Calculated properties

Task: estimate the r2SCAN shifted to the HSE06 gap result for AcScO3 (Imma).
Answer: refractive index at 589 nm for light polarized along a 2.07, index of refraction along b at a wavelength of 589 nm 2.07 and refractive index along the c axis at 589 nm 2.10

Task: estimate the r2SCAN+rVV10 shifted to the HSE06 gap result for CeSeBr (P21/c).
Answer: refractive index at 589 nm nearly normal to the bc plane 2.10, refractive index at 3° from [001] at a wavelength of 589 nm 2.21 and index of refraction along b at a wavelength of 589 nm 2.22

Task: estimate the r2SCAN+rVV10 shifted to the HSE06 gap result for K2CeCuCl8 (P-1).
Answer: index of refraction at 21° to the a-axis for a wavelength of 589 nm 1.79, n (λ = 589 nm, E at 38° to b) 1.92 and refractive index at 589 nm nearly normal to the ab plane 2.01

Task: estimate the r2SCAN shifted to the HSE06 gap result for NaHoP4O12 (P21/c).
Answer: index of refraction along b at a wavelength of 589 nm 1.60, refractive index at 589 nm for light polarized along a 1.60 and refractive index at 589 nm normal to the ab plane 1.63

Task: estimate the r2SCAN+U shifted to the HSE06 gap result for Ca2Mn3O8 (C2/m).
Answer: RI (589 nm, ⊥ bc plane) 2.17, refractive index along the c axis at 589 nm 2.33 and index of refraction along b at a wavelength of 589 nm 2.37

Q: What does r2SCAN+rVV10 shifted to the HSE06 gap give for Cs3Bi2P3S12 (P21/c)?
A: The refractive index at 5° from [001] at a wavelength of 589 nm is 2.38, the index of refraction along b at a wavelength of 589 nm is 2.45 and the refractive index at 589 nm nearly normal to the bc plane is 2.50.

Q: What does r2SCAN+U shifted to the HSE06 gap give for MgV2O4 (P1)?
A: The index of refraction at 52° to the a-axis for a wavelength of 589 nm is 2.11, the n (λ = 589 nm, E at 26° to b) is 2.19 and the refractive index at 31° from [001] at a wavelength of 589 nm is 2.26.

Q: What does r2SCAN shifted to the HSE06 gap give for La2CuPtO6 (P21/m)?
A: The refractive index along the c axis at 589 nm is 2.64, the refractive index at 589 nm for light polarized along a is 2.91 and the index of refraction along b at a wavelength of 589 nm is 2.92.

Q: What does r2SCAN+rVV10 shifted to the HSE06 gap give for Sr5In2P6 (Pbam)?
A: The refractive index at 589 nm for light polarized along a is 3.34, the index of refraction along b at a wavelength of 589 nm is 3.89 and the refractive index along the c axis at 589 nm is 3.32.

In experiments on Al2O3 (corundum, R-3c), the refractive index is 1.77 (single crystal, at 589 nm, in the basal plane, synthetic) and the refractive index is 1.762 (single crystal, at 589 nm, along c).
Task: estimate the r2SCAN shifted to the HSE06 gap result for aluminium oxide (Al2O3) (Cmc21).
Answer: refractive index at 589 nm for light polarized along a 1.54, index of refraction along b at a wavelength of 589 nm 1.54 and refractive index along the c axis at 589 nm 1.55

Q: What does r2SCAN shifted to the HSE06 gap with spin–orbit coupling give for Hf2Ni2InBi (I-42d)?
A: The refractive index for 589 nm light polarised normal to the c axis is 4.50 and the refractive index along the c axis at 589 nm is 4.69.

Q: What does r2SCAN+rVV10 shifted to the HSE06 gap give for Cs2SnSb2S6 (P-3)?
A: The refractive index for 589 nm light polarised normal to the c axis is 2.86 and the refractive index along the c axis at 589 nm is 2.36.

Q: What does r2SCAN shifted to the HSE06 gap give for LiCuSnO4 (C2/m)?
A: The refractive index at 589 nm nearly normal to the bc plane is 2.26, the index of refraction along b at a wavelength of 589 nm is 2.39 and the refractive index at 5° from [001] at a wavelength of 589 nm is 2.62.

Q: What does r2SCAN+rVV10 shifted to the HSE06 gap give for CaBi2S4 (Pnma)?
A: The refractive index at 589 nm for light polarized along a is 3.43, the index of refraction along b at a wavelength of 589 nm is 3.41 and the refractive index along the c axis at 589 nm is 3.41.

Q: What does r2SCAN+U shifted to the HSE06 gap give for Ca2InMoO6 (C2/m)?
A: The n (λ = 589 nm, E at 29° to b) is 2.20, the refractive index at 34° from [001] at a wavelength of 589 nm is 2.22 and the index of refraction at 54° to the a-axis for a wavelength of 589 nm is 2.36.

Q: What does r2SCAN shifted to the HSE06 gap give for CsSb4F13 (I-4)?
A: The refractive index for 589 nm light polarised normal to the c axis is 1.64 and the refractive index along the c axis at 589 nm is 1.67.

Q: What does r2SCAN shifted to the HSE06 gap give for LiInW2O8 (C2/c)?
A: The index of refraction along b at a wavelength of 589 nm is 2.13, the refractive index at 32° from [001] at a wavelength of 589 nm is 2.20 and the index of refraction at 33° to the a-axis for a wavelength of 589 nm is 2.23.

Task: estimate the r2SCAN shifted to the HSE06 gap result for Ca3In2NpN6 (C2/m).
Answer: refractive index at 589 nm nearly normal to the ab plane 2.71, index of refraction along b at a wavelength of 589 nm 2.87 and index of refraction at 5° to the a-axis for a wavelength of 589 nm 2.92

Measurements on GaS (P63/mmc) find a refractive index of 2.65 (beta, hexagonal layered, single crystal, at 1000 nm, in the basal plane, 300 K, optical transmission and reflection) and a refractive index of 2.715 (at 633 nm).
Q: What does r2SCAN+rVV10 shifted to the HSE06 gap give for β-gallium monosulfide?
A: The refractive index for 589 nm light polarised normal to the c axis is 2.64 and the refractive index along the c axis at 589 nm is 2.62.

Task: estimate the r2SCAN shifted to the HSE06 gap result for Sc2O2Te (I4/mmm).
Answer: refractive index for 589 nm light polarised normal to the c axis 3.43 and refractive index along the c axis at 589 nm 2.88

Task: estimate the r2SCAN+rVV10 shifted to the HSE06 gap result for Sn2Te3 (P-1).
Answer: n (λ = 589 nm, E at 27° to b) 4.12, index of refraction at 52° to the a-axis for a wavelength of 589 nm 4.83 and refractive index at 18° from [001] at a wavelength of 589 nm 5.05

Q: What does r2SCAN shifted to the HSE06 gap give for Ca2BiTaO6 (Cmc21)?
A: The refractive index at 589 nm for light polarized along a is 2.01, the index of refraction along b at a wavelength of 589 nm is 1.96 and the refractive index along the c axis at 589 nm is 2.06.

Q: What does r2SCAN+U shifted to the HSE06 gap give for Ag2NiPdF6 (P-1)?
A: The n (λ = 589 nm, E at 44° to b) is 1.79, the n (λ = 589 nm, E at 47° to b) is 1.86 and the refractive index at 35° from [001] at a wavelength of 589 nm is 1.87.

Task: estimate the r2SCAN shifted to the HSE06 gap result for potassium bismuth double tungstate (KBiW2O8) (C2/c).
Answer: refractive index at 589 nm normal to the ab plane 2.25, refractive index at 589 nm for light polarized along a 2.26 and index of refraction along b at a wavelength of 589 nm 2.33

Task: estimate the r2SCAN shifted to the HSE06 gap result for CaAg2TiS4 (I-42m).
Answer: refractive index for 589 nm light polarised normal to the c axis 2.71 and refractive index along the c axis at 589 nm 2.82

Task: estimate the r2SCAN+rVV10 shifted to the HSE06 gap result for C14H11Cl2NO (Cc).
Answer: refractive index at 5° from [001] at a wavelength of 589 nm 1.76, index of refraction along b at a wavelength of 589 nm 1.84 and refractive index at 589 nm nearly normal to the bc plane 1.94

Q: What does r2SCAN+rVV10 shifted to the HSE06 gap give for PbTmInBr6 (P-31c)?
A: The refractive index for 589 nm light polarised normal to the c axis is 2.16 and the refractive index along the c axis at 589 nm is 2.10.

Q: What does r2SCAN+rVV10 shifted to the HSE06 gap give for CsNaZrS3 (Cmcm)?
A: The refractive index at 589 nm for light polarized along a is 2.20, the index of refraction along b at a wavelength of 589 nm is 2.23 and the refractive index along the c axis at 589 nm is 2.38.

Q: What does r2SCAN shifted to the HSE06 gap give for Eu2AlH7 (C2/c)?
A: The refractive index at 11° from [001] at a wavelength of 589 nm is 2.84, the index of refraction along b at a wavelength of 589 nm is 2.95 and the index of refraction at 37° to the a-axis for a wavelength of 589 nm is 3.38.

Task: estimate the r2SCAN+rVV10 shifted to the HSE06 gap result for Gd2GeI2 (P-3m1).
Answer: refractive index for 589 nm light polarised normal to the c axis 2.05 and refractive index along the c axis at 589 nm 3.37

Task: estimate the r2SCAN+rVV10 shifted to the HSE06 gap result for Sn2TeS3 (C2/m).
Answer: index of refraction along b at a wavelength of 589 nm 3.32, refractive index at 62° from [001] at a wavelength of 589 nm 3.34 and index of refraction at 18° to the a-axis for a wavelength of 589 nm 3.55

Q: What does r2SCAN shifted to the HSE06 gap give for NaSn (I41/acd)?
A: The refractive index for 589 nm light polarised normal to the c axis is 3.19 and the refractive index along the c axis at 589 nm is 2.67.